crystal  symmetry  case  method  remark  calculated band-gap energy [eV]  expt.
K2SnSe3  P-1, No. 2  -  HSE06 hybrid DFT  -  2.7  -
GaNbO4  C2/m, No. 12  -  r2SCANh  -  4.9  -
orthorhombic LiInS2  -  -  r2SCAN+rVV10  -  2.7  band gap 3.54 eV (single crystal)
La2GaN3  C2/c, No. 15  -  r2SCAN meta-GGA  -  2.1  -
NbTc2As  Fm-3m, No. 225  -  r2SCAN meta-GGA  -  0.0  -
BaZn2(AsO4)2  P2_1/c, No. 14  -  HSE06 hybrid DFT  -  4.9  -
InSbSe  Pnma, No. 62  -  r2SCAN meta-GGA  -  1.1  -
SrMgFe2Ti2(PO4)6  R3, No. 146  -  r2SCAN+U  -  2.8  -
Na2C2O4  P2_1/c, No. 14  -  HSE06 hybrid DFT  -  5.1  -
CuInGeSe4  I-4  -  r2SCAN meta-GGA  -  1.0  CuInGeSe4 (tetragonal): band gap 1.3 eV
Ir2Pd3  R-3m, No. 166  -  r2SCAN meta-GGA  -  0.0  -
Sr2NiUO6  P21/c  -  HSEsol  -  3.3  -
InAsS4  I-4, No. 82  -  DD-RSH-CAM with spin-orbit coupling  -  3.8  -
AlNbO4  I4_1md, No. 109  -  r2SCAN meta-GGA  -  2.6  -
Mg2ZrSn  P4/mmm, No. 123  -  r2SCAN meta-GGA  -  0.0  -
Cu4TiTe4  R3m, No. 160  -  HSE06 hybrid DFT  -  0.2  -
Ba7MnW8O32  P1, No. 1  -  B3LYP  -  5.7  -
TlIn5S6  P21/m  -  DD-RSH-CAM with spin-orbit coupling  -  1.9  -
Bi8CoV7O32  P1, No. 1  -  HSE06 hybrid DFT  -  1.7  -
BaSr2O3  P-3m1, No. 164  -  HSE06 hybrid DFT  -  4.1  -
chalcopyrite ZnSiSb2  -  -  HSE06 hybrid DFT  -  1.2  -
SrZn2P2  P-3m1  -  HSE06 hybrid DFT  -  1.5  band gap 1.7 eV (powder, diffuse reflectance)
Ba4Fe4O11  Amm2, No. 38  -  r2SCAN meta-GGA  -  0.8  -
TlBF4  Pnma  -  HSE06 hybrid DFT  -  6.8  -
clinoenstatite-type MgGeO3  -  -  r2SCAN meta-GGA  -  3.5  MgGeO3 (Pbca): optical gap 5.68 eV (polycrystal, 295 K, diffuse reflectance)
Mg7Ta16VO48  Fmmm, No. 69  -  HSE06 hybrid DFT  -  1.7  -
Ho5SbTe5  C2/m, No. 12  -  HSE06 hybrid DFT  4f levels left out  0.0  -
Ta3Te2  I4/mmm, No. 139  -  DFT-LDA  -  0.0  -
W2B  Cmcm  -  r2SCAN meta-GGA  -  0.0  W2B (I4/mcm): band gap 0 eV (a metal, no gap)
TiNF  Pmmn, No. 59  start: r²SCAN  GW (G0W0 from r2SCAN)  -  1.9  -
WZ GaAs  -  -  HSE06+D3  -  1.5  GaAs (zincblende, F-43m): band gap 1.4 eV
Y2Ge2O7  C2/m, No. 12  -  HSE06 hybrid DFT  -  5.9  -